Calculations on Al substituting for Zn (site 5 of 5) in HgZn5S3Se3 (P3m1) (20% Al) with HSE06 yield a theoretical widest gap near the Fermi level of 1.334 eV and a theoretical gap between filled and empty levels of 0.000 eV.

With PBEsol+D3(BJ), we obtain for Sr substituting for La in rhombohedral LaAlO3 (R-3c) (12.5% Sr) a theoretical widest gap near the Fermi level of 3.716 eV and a theoretical gap between filled and empty levels of 0.000 eV. As measured, undoped LaAlO3 (perovskite, R-3c) has a band gap of 5.6 eV.

With PBEsol, we obtain for Hg2ZnTe3 (C2) a theoretical widest gap near the Fermi level of 0.518 eV and a theoretical gap between filled and empty levels of 0.518 eV.

With PBE, we obtain for neutral interstitial H in ordered Ga₀.₇₅Al₀.₂₅As (#38) (periodic cell with 32 atoms) a theoretical widest gap near the Fermi level of 0.476 eV and a theoretical gap between filled and empty levels of 0.000 eV. Experiment gives Ga0.75Al0.25As (alloy, F-43m) a band gap of 1.81 eV (film, 300 K, direct, reflectivity).

Calculations on C substituting for N (site 1 of 2) in BN (P-6m2) (3.12% C) with rVV10 yield a theoretical widest gap near the Fermi level of 3.140 eV and a theoretical gap between filled and empty levels of 0.595 eV. Experimentally, undoped BN (P-6m2) has an optical gap of 6.04 eV (deep-UV cryogenic micro-photoluminescence of the exciton).

Calculations on an Al-on-Ge substitution (site 2 of 2) in 4H-GeC (biaxial ε_∥ = -2% on (0001), doping level 1/16) with HSE06 yield a theoretical widest gap near the Fermi level of 2.546 eV and a theoretical gap between filled and empty levels of 0.000 eV.

With LDA, we obtain for a Hg-on-Al substitution (next to 1 As and 3 P) in ordered AlP₀.₇₅As₀.₂₅ (#38) (1 out of 16) a theoretical widest gap near the Fermi level of 1.085 eV and a theoretical gap between filled and empty levels of 0.000 eV.

Calculations on ordered In₀.₅Al₀.₅N (#156) (biaxially strained by +1.5% in the ordered crystal's own (0001) plane) with HSE06 yield a theoretical widest gap near the Fermi level of 1.991 eV and a theoretical gap between filled and empty levels of 1.991 eV. In experiments on In0.5Al0.5N (alloy, wurtzite, P63mc), the optical gap is 2.56 eV (film, sputtered on sapphire, degenerate n-type 10^20-10^21 cm-3, Burstein-Moss shifted).

With PBEsol, we obtain for a neutral Se vacancy defect (next to 3 Mg and 1 Zn) in ordered Mg₀.₅Zn₀.₅Se (#160) (periodic cell with 28 atoms) a theoretical widest gap near the Fermi level of 1.650 eV and a theoretical gap between filled and empty levels of 1.650 eV.

Calculations on orthorhombic SiSe₂ with r²SCAN+rVV10 yield a theoretical widest gap near the Fermi level of 2.018 eV and a theoretical gap between filled and empty levels of 2.018 eV. In experiments on SiSe2 (phase not stated), the band gap is 2.4 eV.

With HSE06, we obtain for ordered Ga₀.₅Al₀.₅N (#8) (biaxial ε_∥ = -3.6% in (100) ({0001} in hexagonal indices)) a theoretical widest gap near the Fermi level of 4.287 eV and a theoretical gap between filled and empty levels of 4.287 eV.

With WC, we obtain for a Pb-on-Ag substitution in rock-salt AgCl (#225) (1 out of 16) a theoretical widest gap near the Fermi level of 0.916 eV and a theoretical gap between filled and empty levels of 0.000 eV. Measurements on undoped AgCl (Fm-3m) find a band gap of 3.2 eV (indirect).

With HSE06+D3(BJ), we obtain for YScTa2O8 (P2) a theoretical widest gap near the Fermi level of 5.896 eV and a theoretical gap between filled and empty levels of 5.896 eV.

With r2SCAN, we obtain for a neutral Al vacancy defect in ordered In₀.₅Al₀.₅Sb (#160) (periodic cell with 28 atoms) (remark: doubtful: the moment doesn't fit the electron count, so bands are partly filled on this k-mesh) a theoretical widest gap near the Fermi level of 0.698 eV and a theoretical gap between filled and empty levels of 0.000 eV.

Calculations on an I-on-S substitution in a sheet of In₆TeSe₃S₂ (1 out of 6) with r²SCAN+D3(BJ) yield a theoretical widest gap near the Fermi level of 1.964 eV and a theoretical gap between filled and empty levels of 0.000 eV.

Calculations on a neutral Se vacancy in Cd2SeTe (P-4m2) (32-atom cell) with HSE06@PBE yield a theoretical widest gap near the Fermi level of 1.603 eV and a theoretical gap between filled and empty levels of 1.603 eV.

Calculations on a neutral Cs vacancy defect in Cs₂SnI₆ double perovskite (periodic cell with 36 atoms) with HSE03 yield a theoretical widest gap near the Fermi level of 0.788 eV, a theoretical gap between filled and empty levels of 0.000 eV, a net spin moment of the cell of 1 μB and a largest spin moment on one atom of 0.031 μB.

With r²SCANh, we obtain for Sc₂InAlO₆ (#146) a theoretical widest gap near the Fermi level of 5.439 eV and a theoretical gap between filled and empty levels of 5.439 eV.

Calculations on Mg3Cd3SeTe5 (P3m1) with HSE06@PBE yield a theoretical widest gap near the Fermi level of 1.420 eV and a theoretical gap between filled and empty levels of 1.420 eV.

Calculations on Y₂CN₃Br (#65) with PBEsol yield a theoretical widest gap near the Fermi level of 1.751 eV and a theoretical gap between filled and empty levels of 1.751 eV.

With HSE06+D3(BJ), we obtain for a neutral As-on-P antisite in In₂GaPAs₂ (#156) (periodic cell with 24 atoms) a theoretical widest gap near the Fermi level of 0.538 eV and a theoretical gap between filled and empty levels of 0.538 eV.

Calculations on a neutral Ga vacancy defect (site 1 of 5) in Ga₅AlP₆ (#156) (periodic cell with 48 atoms) with HSEsol (remark: doubtful: the moment doesn't fit the electron count, so bands are partly filled on this k-mesh) yield a theoretical widest gap near the Fermi level of 1.153 eV, a theoretical gap between filled and empty levels of 0.000 eV, a net spin moment of the cell of 1.516 μB and a largest spin moment on one atom of 0.313 μB.

Calculations on 2H-CuAlO2 (P63/mmc) with PBEsol yield a theoretical widest gap near the Fermi level of 1.963 eV and a theoretical gap between filled and empty levels of 1.963 eV.

With HSE06, we obtain for a neutral Bi vacancy defect in Bi₂GeO₅ (#36) (periodic cell with 32 atoms) a theoretical widest gap near the Fermi level of 2.357 eV, a theoretical gap between filled and empty levels of 0.841 eV, a net spin moment of the cell of 1 μB and a largest spin moment on one atom of 0.133 μB. As measured, Bi2GeO5 (orthorhombic, Cmc21) has an optical gap of 3.35 eV (powder, nanostructure, from absorption edge near 370 nm, nanosheet microflowers, UV-vis diffuse reflectance).

With r2SCAN, we obtain for a Ge-on-In substitution (4-fold site) in Zn₃In₂Te₆ (#156) (1 out of 6) (remark: doubtful: the moment doesn't fit the electron count, so bands are partly filled on this k-mesh) a theoretical widest gap near the Fermi level of 0.284 eV and a theoretical gap between filled and empty levels of 0.000 eV.

With HSE06, we obtain for an O-on-N substitution (next to 3 Ge) in ordered Ge₁.₅Si₁.₅N₄ (#174) (with 6.25% oxygen) a theoretical widest gap near the Fermi level of 3.727 eV and a theoretical gap between filled and empty levels of 0.000 eV.

Calculations on ordered Sn₀.₂Si₀.₈ (#12) with r²SCAN0 yield a theoretical widest gap near the Fermi level of 1.519 eV.

Calculations on ordered Sn₀.₅Ge₀.₅O₂ (#164) with HSEsol yield a theoretical widest gap near the Fermi level of 3.054 eV and a theoretical gap between filled and empty levels of 3.054 eV.

Calculations on a Se-on-Cl substitution (next to 3 Hf and 3 N) in a sheet of HfZrN₂Cl₂ (1 out of 8) with PBEsol yield a theoretical widest gap near the Fermi level of 1.645 eV and a theoretical gap between filled and empty levels of 0.000 eV.

Calculations on a Hg-on-Al substitution (6-fold site) in InGaAl₂O₆ (#8) (1 out of 6) with r²SCAN0 yield a theoretical widest gap near the Fermi level of 2.303 eV, a theoretical gap between filled and empty levels of 1.923 eV, a net spin moment of the cell of 1 μB and a largest spin moment on one atom of 0.234 μB.

Calculations on ordered AlAs₀.₈₇₅Sb₀.₁₂₅ (#6) with HSE06+D3(BJ) yield a theoretical widest gap near the Fermi level of 1.966 eV and a theoretical gap between filled and empty levels of 1.966 eV.

With PBEsol+U, we obtain for ordered Cd₀.₆Zn₀.₄Te (#44) a theoretical widest gap near the Fermi level of 0.742 eV and a theoretical gap between filled and empty levels of 0.742 eV. In experiments on Cd0.6Zn0.4Te (alloy, F-43m), the band gap is 1.84 eV (film, 4.5 K, exciton photoluminescence plus binding energy).